First-principles data

* MgCu2SiSe4 (I-42m): r2SCAN+rVV10 volume per atom 21.7 Å³ per atom [measured: MgCu2SiSe4 (Pmn21): volume = 21.98 Å³/atom (293 K, diffraction)]
* EuNiZnAl$_2$ (I4mm): r²SCAN formation energy per atom -0.42 eV atom⁻¹
* BaAuCd$_3$ (I4mm): r²SCAN volume per atom 27.1 Å³ per atom
* IrSnTe4 (P-1): rMS-RPBEl mean density of states in a window of roughly ±0.4 eV centred on E$_F$ 0.410 states/eV per atom